PBEsol gives La4Pt2Pd2As3P (space group C2) (-1% biaxial strain in the (001) plane) a volume per atom of 21.2 Å³/atom.

In the lab, CuAlO2 (delafossite, R-3m) shows a highest zone-centre phonon of 767 cm⁻¹ (powder, Raman spectroscopy). rigid-ion Morse (force field) predicts that CuAlO₂ (space group No. 160) (remark: without LO-TO splitting) has an ω_max(Γ) of 856 cm⁻¹.

r²SCAN predicts that Fe3Al4 (space group C2/m) has an E_f of -0.10 eV per atom.

r²SCAN gives BaY₂Se₃ (space group No. 164) (ordering with P3m1 symmetry, 17% of pairs unlike) a volume per atom of 27.3 Å³/atom.

BLYP+D3 gives Cd₃Zn₃SSe₅ (space group No. 8) (remark: doubtful: it includes the strain energy of another functional's geometry) an E_f of -0.76 eV per atom.

r²SCAN gives CoPtNi3Al5 (space group P4mm) (P4mm order with 9% unlike pairs) a unit-cell edge length a of 2.896 Å, a c-axis length of 14.55 Å, a crystal density of 7.690 g cm⁻³ and a mean distance to the closest neighbouring atom of 2.490 Å.

Measurements on NiF2 (P42/mnm) find a volume of 11.11 Å³/atom (diffraction). PET-OMat-S (machine-learned potential) predicts that PdF2-type NiF2 (space group Pa-3) has a volume per atom of 10.5 Å³/atom.

SevenNet-0 (machine-learned potential) gives Sr₈Ir₄CoCu₃ (space group No. 160) a C11 of 62.68 GPa, a C12 of 42.58 GPa, a C13 of 0.99 GPa, a C33 of 3.46 GPa and a C44 of -0.03 GPa.

PET-OMat-S (machine-learned potential) predicts that In₇PAs₄Sb₂ (space group No. 160) has an E_f of -0.17 eV per atom.

r2SCAN+rVV10 gives YOBr (space group No. 129) a direction-averaged hole mass mh (harmonic mean) of 0.967 m_e.

r²SCAN predicts that HfZr₆In (space group No. 38) (uniaxially strained by +1.6% along [001]) has a unit-cell edge length a of 8.800 Å, a unit-cell edge length b of 6.431 Å, a c-axis length of 19.50 Å, a crystal density of 7.589 g cm⁻³, a mean distance to the closest neighbouring atom of 3.142 Å and a shortest Zr nearest-neighbour distance of 3.128 Å.

CAM-B3LYP gives Mg₂Zn₃S₂O₃ (space group No. 1) a calculated smallest valence-to-conduction band gap at the same k-point of 5.849 eV.

GLLB-SC predicts that Ba₂Sr₂Se₃Te (space group No. 139) (at a pressure of 8 GPa) has a conduction-band effective mass of 0.36 m_e.

BEEF-vdW predicts that YSc₂Hf₃N₆ (space group No. 12) has an average DOS within approximately ±0.4 eV of the Fermi level of 0.244 states/eV per atom.

AM05 predicts that Pd₃Ag₂ (space group No. 123) ((001) biaxial strain, ε = -1%) has an average DOS within approximately ±0.2 eV of the Fermi level of 0.838 states/eV per atom.

PBEsol gives NdAlSi₂ (space group No. 164) an average DOS within approximately ±0.2 eV of the Fermi level of 1.605 states/eV per atom, a spin polarisation in the vicinity of the Fermi level of 80.77 % and a maximum local spin moment of 3.199 Bohr magnetons.